Calculated properties

r²SCAN predicts that rhombohedral anhydrous lithium hydroxide (R3m, rhombohedral) has a volume of 7.6 Å³/atom. Measurements on LiOH (P4/nmm) find a volume of 9.08 Å³/atom (diffraction).
PET-OMat-S (machine-learned potential) predicts that rhombohedral Mg2Fe3Al (R-3m, rhombohedral) has an energy of formation of -0.02 eV/atom.
PET-OMat-S (machine-learned potential) predicts that trigonal CoAu3Al4 (P-3m1, trigonal) (remark: without LO-TO splitting) has a top optical phonon of 277 cm-1.
GGA-PBEsol gives monoclinic Ag2Sn2Te3 (P21/c, monoclinic) a lattice constant a of 6.558 Å, a lattice constant b of 9.058 Å, a lattice constant c of 7.407 Å, a density of 7.412 g/cm³, a mean distance to the nearest neighbour of 2.861 Å and a β of the conventional cell of 121.6 °.